Q: What does rSCAN give for YSc3In2N6 (Amm2) (-3.6% biaxial strain in the (001) plane)?
A: The computed band gap is 1.1 eV.

Task: estimate the r2SCAN-L result for BaLaAgS₃ (Cmcm, No. 63).
Answer: computed band gap 2.1 eV

Q: What does HSE06 give for MgCdZnHgS₄ (Pmm2, No. 25) (in the MgCdZnHgSe₄ lattice)?
A: The computed band gap is 1.8 eV.

In the lab, AgCNS (C2/c) shows a band gap of 3.4 eV (powder, nanostructure, diffuse reflectance).
Q: What does HSE06 give for orthorhombic AgCNS (+2% [001] uniaxial strain, lateral dimensions fixed)?
A: The computed band gap is 3.6 eV.

Task: estimate the LDA (VWN) result for HfCo6Ge6 (P6/mmm).
Answer: computed band gap 0.0 eV

Task: estimate the r2SCAN+rVV10 result for CAuClSe (Cmcm, No. 63) (under biaxial strain of -1.5% in the (010) plane, other dimensions fixed).
Answer: computed band gap 2.1 eV

Q: What does PBE0 give for ZnTl₃AsSe₄ (P1, No. 1) (in the ZnIn₃AsSe₄ lattice)?
A: The computed band gap is 1.4 eV.

Task: estimate the B1WC result for CsRbMgI₄ (I4mm, No. 107).
Answer: computed band gap 3.7 eV

Task: estimate the r2SCAN+rVV10 result for Ta₂WVS₈ (Imm2, No. 44) (at 0.5 GPa).
Answer: computed band gap 0.0 eV

Task: estimate the LDA+U result for Mg₄ZnCdO₆ (C2, No. 5) (+1% uniaxial deformation along [010]).
Answer: computed band gap 2.2 eV

Q: What does HISS give for Sn₆CO₂ (P-31m, No. 162)?
A: The computed band gap is 0.0 eV.

As measured, SrAl2O4 (P21) has an optical gap of 6.5 eV (onset of fundamental absorption in VUV spectra).
Q: What does HSEsol give for strontium aluminate (P2₁/m, No. 11)?
A: The computed band gap is 6.3 eV.

Task: estimate the MS-PBEl result for PbSnTe₂ (P4/mmm, No. 123) (-2.25% isotropic strain within the (001) plane).
Answer: computed band gap 0.0 eV

Task: estimate the r2SCAN result for Fe4Co3PdB4 (Amm2) (+3.6% shear strain between [100] and [010]).
Answer: computed band gap 0.0 eV

Task: estimate the r2SCAN+rVV10 result for NbHgI₄ (C2/m, No. 12).
Answer: computed band gap 0.0 eV

Task: estimate the r2SCAN+rVV10+SOC result for La2Cu2AlInGa4 (Pmm2).
Answer: computed band gap 0.0 eV

Task: estimate the LDA result for B2 rhodium aluminide (Pm-3m, No. 221) (under biaxial strain of +1.5% in the (001) plane, other dimensions fixed).
Answer: computed band gap 0.0 eV

Q: What does r2SCAN give for Mg₅ZnSSe₅ (R3, No. 146)?
A: The computed band gap is 3.2 eV.

Q: What does vdW-DF2 give for cadmium zirconate (Pnma, No. 62) (at 20 GPa)?
A: The computed band gap is 2.9 eV.

Q: What does r2SCAN give for In5N3As2 (I4/mmm) (at 9 GPa)?
A: The computed band gap is 0.0 eV.

Q: What does GW (G0W0 from HSE06) give for CsNa₂TaSe₃O (Cm, No. 8)?
A: The computed band gap is 4.6 eV.

Q: What does r2SCANh give for Zn₆S₂Te₃Se (P1, No. 1) (at 4 GPa)?
A: The computed band gap is 2.5 eV.

Q: What does B3PW91 give for Pb₂Hg₄SSe₅ (P3m1, No. 156) (remark: doubtful)?
A: The computed band gap is 0.9 eV.

Task: estimate the HSE06 result for Hg₂PoTe (P4/mmm, No. 123) (+3% uniaxial deformation along [110]).
Answer: computed band gap 0.0 eV

Q: What does HSE12+SOC give for Pb₃CdTe₄ (R-3m, No. 166) (+1.2% isotropic strain within the (0001) plane)?
A: The computed band gap is 0.6 eV.

In experiments on InS (orthorhombic, Pnnm) at ambient pressure, the band gap is 2.07 eV (4.2 K).
Task: estimate the HSE12s result for InS (Fm-3m) (at 1.5 GPa).
Answer: computed band gap 0.0 eV

As measured, GaAs0.5Sb0.5 (alloy, F-43m) has a band gap of 0.81 eV.
Task: estimate the r2SCAN result for Ga2AsSb (Fdd2) (I-42d order).
Answer: computed band gap 0.6 eV

Task: estimate the HSE06 result for Ir₈Te₅S₇ (P1, No. 1) (-2.4% isotropic strain within the (001) plane).
Answer: computed band gap 0.6 eV

Q: What does rev-vdW-DF2 give for SbB₂NAs₂ (Imm2, No. 44)?
A: The computed band gap is 0.0 eV.

Q: What does r2SCAN give for La₂NiGaO₆ (C2/m, No. 12) (magnetic ordering: ferromagnetic) (remark: doubtful: the gap is so narrow that the bands may be crossed or inverted)?
A: The computed band gap is 0.1 eV.

Task: estimate the HLE17 result for CaMgPH (R-3m, No. 166) (+2% isotropic strain within the (0001) plane).
Answer: computed band gap 2.1 eV

Task: estimate the r2SCAN result for Cu₅Al₂ (I4/mmm, No. 139) (at 2.5 GPa).
Answer: computed band gap 0.0 eV